Calculated properties

Crystal  Space group  Case  Theory  Remark  Result  experiment
K$_2$NaScF$_6$  P4/mmm  (110) biaxial strain, ε = +1.6%  PBE  -  volume 16.5 Å³ per atom  unstrained K2NaScF6 (Fm-3m): volume = 15.20 Å³/atom (diffraction)
Pb$_3$Hf$_2$O$_7$  I4/mmm  -  PBE  -  electron effective mass 0.40 electron masses  -
SnGeS$_4$  -  ultrathin sheet, -2% in-plane uniaxial strain perpendicular to the shortest lattice vector  PBE  -  transverse strain in the plane 0.581 %  -
MgCu2  Fd-3m  at 15 GPa  r²SCAN  -  density of states within about 0.2 eV of the Fermi level 0.393 states/eV per atom  -
Al$_3$As$_2$Sb  Imm2  -  r²SCAN  -  calculated smallest direct gap 1.395 eV  -
SnSiGe2  P3m1  -  rSCAN  -  density of states within about 0.2 eV of the Fermi level 0.025 states/eV per atom  -
GaAlSb$_2$  P3m1  -  GW (G₀W₀@PBE)  -  calculated band gap 0.74 eV  -
CaFe$_2$S$_4$  I4$_1$/amd  -  PBE  doubtful: the average over energy may be far from the value at the Fermi level itself, and can even change the other way  density of states within about 0.4 eV of the Fermi level 0.659 states/eV per atom  -
Ru$_2$Ni$_2$SiGe$_3$  Pm  -  RPBE  -  calculated band gap 0.00 eV  -
FePtGa2  P4/mmm  -  SCAN  doubtful  density of states within about 0.2 eV of the Fermi level 0.233 states/eV per atom  -
Sr3MgNb2O9  P-3m1  -  RPBE  -  electron effective mass 0.70 electron masses  -
GeSi5C6  P31m  +0.5% biaxial strain in the (10-10) plane  HSE06  -  calculated band gap 3.23 eV  -
NiCu$_2$  Fm$\bar{3}$m  -  PBEsol  -  volume 13.0 Å³ per atom  -
In2TeP  Imma  at 4 GPa  PBE+D3(BJ)  -  calculated band gap 0.00 eV  -
GeVFeO$_4$  P2$_1$2$_1$2$_1$  -  PBE+U  -  magnetic moment 0.00 μB per atom  -
HfTiSi$_3$Ge  Cm  -  r²SCAN  -  density of states within about 0.4 eV of the Fermi level 0.276 states/eV per atom  -